First-principles data

| Formula | Space group | Case | Functional | Theoretical band-gap energy [eV] | experiment |
|---|---|---|---|---|---|
| LaRuSi3 | I4mm | - | r2SCAN | 0.00 | band gap = 0 eV (a metal, no gap) |
| ε-Bi2O3 | Pccn | (001) surface, 5.6 Å film | HSE06@PBE | 2.53 | Bi2O3 (phase not stated): band gap = 2.8 eV (n-type electrode) |
| (100)-oriented Ga2AlNP2 surface | Imm2 | 7.2 Å thick film | PBE | 0.51 | - |
| zinc-blende AlP | F-43m | - | PBE0 | 3.02 | band gap = 2.45 eV (zincblende, 298 K, indirect) |
| HfSSe | P-3m1 | 2D sheet, 4 ML | HSE03 | 1.11 | - |
| (100)-oriented Nb3MoCN2 surface | I4mm | 8.7 Å thick film | r2SCAN | 0.00 | - |
| beta-cristobalite SiO2 | I-42d | - | HSE06 | 7.61 | SiO2 (quartz, P3121): band gap = 9.0 eV (approximate) |
| rutile HfO2 | - | - | PBEsol | 3.89 | HfO2 (phase not stated): band gap = 5.5 eV (approximate) |